First-principles data

Calculations on Z-phase NbCrN (-0.5% [110] uniaxial strain) with r2SCAN yield a strain averaged over the two transverse directions of 0.096 %.
With PBEsol, we obtain for Zn4HgS2Te3 (Cm, monoclinic) a m_e* of 0.08 mₑ.
With HSE06, we obtain for Sn3Zn3Se5Te (P3m1, trigonal) a formation enthalpy of -0.45 eV atom⁻¹.
Calculations on ScInAlN3 (P3m1, trigonal) (+2.4% [0001] uniaxial strain) with HSE06 yield a calculated E_gap of 1.87 eV.
Calculations on LaSnSbO6 (P-31c, trigonal) with HSE06 yield a formation enthalpy of -2.25 eV atom⁻¹.
Calculations on Ti3W3Al2C4 (P3m1) with PBEsol yield a density of states within about 0.4 eV of the Fermi energy of 0.380 states/eV per atom.
Calculations on ScGaN2 (P-3m1, trigonal) (at the lattice parameters of InGaN2) with r2SCAN yield a m_h* (harmonic average over directions) of 0.588 mₑ and a median optical transition energy of 5.564 eV.
Calculations on SrTlO6Br (P312, trigonal) with PBEsol yield a minimum optical phonon frequency ω_min at the Γ point (imaginary modes negative) of 31.65 cm^-1.
With PBEsol, we obtain for Cd2ZnSb2 (P3m1, trigonal) a density of states within about 0.2 eV of the Fermi energy of 0.295 states/eV per atom, a G_H of 14.64 GPa, a Hill-averaged Young's modulus of 40.20 GPa, a C11 of 69.83 GPa, a C12 of 50.24 GPa and a C13 of 37.29 GPa.
With r2SCAN, we obtain for BaMoAsO6 (P-31c, trigonal) an atomic volume of 14.5 Å^3/atom.
In experiments on unstrained ZnSe (P63mc), the volume is 22.39 Å³/atom (diffraction). Calculations on 2H-ZnSe (-1.5% [1-100] uniaxial strain) with optB88-vdW yield an atomic volume of 23.3 Å^3/atom.
Calculations on FeCu2 (P21/m, monoclinic) (+4.5% shear deformation between [100] and [010]) with r2SCAN (remark: not the ground state) yield a density of states within about 0.4 eV of the Fermi energy of 0.701 states/eV per atom and a largest local magnetic moment (spin contribution) of 2.898 μB.